We ran optB88-vdW on zinc-blende gallium(III) arsenide (sheared by +2.25% between the [110] and [001] axes) and found that its lowest optical phonon frequency at Γ (imaginary shown as negative) is 249.7 cm^-1.
We ran PBE+U on FO₄Sr₃V (I4/mcm) and found that its mean atomic volume is 15.3 Å³/atom.
Measurements on Mg0.25Zn0.75O (alloy, P63mc) find a band gap of 3.83 eV (film, optical absorption). When ordered Mg₀.₂₅Zn₀.₇₅O (P3m1) is calculated with GGA-PBEsol, the calculated minimum direct energy gap is 1.124 eV.
When ZrSnSe4 (I-4) (on the lattice of ZrSnS4) is calculated with GGA-PBEsol, the calculated minimum direct energy gap is 1.154 eV.
We ran GGA-PBE on Al₂CoTa (I4/mmm) (remark: not the ground state) and found that its magnetic moment is 0.12 μB/atom.
When ordered CuGa₀.₅In₀.₅O₂ (P3̄m1) is calculated with GGA-PBEsol, the calculated minimum direct energy gap is 0.981 eV.
When ordered Sc₀.₅In₀.₂₅Al₀.₂₅N (R3m) (R3m configuration, 30% heteroatomic pairs) is calculated with GGA-PBE, the enthalpy of formation is -1.29 eV atom⁻¹.
We ran vdW-DF-cx on cubic palladium diselenide ((010) in-plane biaxial strain of +1.5%) and found that its DOS near E_F (about ±0.4 eV) is 0.569 states/eV per atom.
We ran revPBE on In2GaAlN4 (Cm) and found that its calculated energy gap is 0.77 eV.
When O₆RuSr₂Zr (I4/m) ((001) in-plane biaxial strain of -1%) is calculated with GGA-PBEsol, the magnetic moment is 0.20 μB/atom.
We ran PET-MAD-S 1.6 (machine-learned potential) on Cs₂F₃I₃Pt (Fmm2) and found that its mean atomic volume is 33.9 Å³/atom.
When Cu₃Ir (Cmmm) (at a pressure of 12 GPa) is calculated with r²SCAN, the distance from iridium to the furthest atom in its first coordination sphere is 2.652 Å and the relative volume change is -5.177 %.
We ran GGA-PBEsol on BaCdSi₂ (Amm2) and found that its mean atomic volume is 25.5 Å³/atom.
When Pt2Si (I4/mmm) at ambient pressure is measured, the volume is 15.49 Å³/atom (diffraction). We ran PET-OMAD-S (machine-learned potential) on diplatinum silicide (P6₃/mmc) (at a pressure of 16 GPa) and found that its mean atomic volume is 13.5 Å³/atom.
When CoNiPdPt (Pm) is calculated with GGA-PBEsol, the a is 5.321 Å, the b-axis lattice constant is 2.660 Å, the c-axis length is 7.687 Å, the crystallographic density D_x is 13.63 g/cm³, the mean nearest-neighbor separation is 2.587 Å and the angle β between the conventional lattice vectors a and c is 110.2 °.
We ran HSEsol on a sheet of ordered SnS₁.₂₅Se₀.₇₅ (in-plane uniaxial ε = -0.5%, ⊥ shortest lattice translation) and found that its calculated energy gap is 1.71 eV.